Q: What does HSE06 give for P(N) (site 3 of 3) in Ca₂LaTaN₄ [Pmn2₁] (substitution level 1/16)?
A: The calculated largest eigenvalue gap in the neighborhood of the Fermi level is 3.015 eV and the calculated E_LUMO − E_HOMO is 3.015 eV.

Task: estimate the PBEsol result for a neutral As vacancy (site 4 of 5) in GaAl5PAs5 [Pmm2] (24-atom cell, from the pure elements).
Answer: ΔEf 3.59 eV

Q: What does PBEsol give for a neutral Zr vacancy (8-fold site) in Zr5In3 [P63/mcm] (32-atom cell, Zr-rich)?
A: The ΔEf is 2.41 eV.

Q: What does r2SCAN give for neutral V(Mn) (site 3 of 4) in Mn₇InN₂ [P4/mmm] (40-site supercell, all Δμ = 0 relative to the elemental phases)?
A: The ΔEf is 1.50 eV.

Task: estimate the PET-OMAD-S (machine-learned potential) result for Hf₅CN₄ (110) [I4/mmm] (film 9.0 angstroms in thickness).
Answer: surface formation energy 1.49 J m-2

Task: estimate the HSE06 result for V₄W₃ (101) [I4/mmm] (film 9.1 angstroms in thickness).
Answer: E_vac − EF 3.97 eV

Q: What does PET-OMat-S (machine-learned potential) give for Y₂SiSe [R-3m]?
A: The formation energy is -1.33 eV/atom.

Task: estimate the HSE06+D3(BJ) result for GaS [R-3m].
Answer: calculated largest eigenvalue gap in the neighborhood of the Fermi level 2.437 eV and calculated E_LUMO − E_HOMO 2.437 eV
In experiments on GaS (3-layer polytype, R-3m), the band gap is 2.55 eV (film, room-temperature photoluminescence).